When a neutral H interstitial in α-Zr (P63/mmc) (36-atom cell, from the pure elements) is calculated with PET-OMat-S (machine-learned potential), the formation energy is -0.52 eV. We ran PBE+D3 on a 2D slab of lithium bismuth chloride (LiBiCl$_{4}$) (C2/m) (2 layers) and found that its electron affinity is 4.58 eV. When TiSn$_{2}$SiO$_{8}$ (C2/m) is calculated with PBE, the hole mass (harmonic mean over directions) is 1.661 m_e. When the (010) face of lithium thiogallate (Pna2$_{1}$) (15.8 Å film) is calculated with PBE0@PBE, the calculated smallest direct gap is 4.797 eV. Experimentally, bulk LiGaS2 (orthorhombic Pna21) has a band gap of 4.15 eV (single crystal, optical absorption).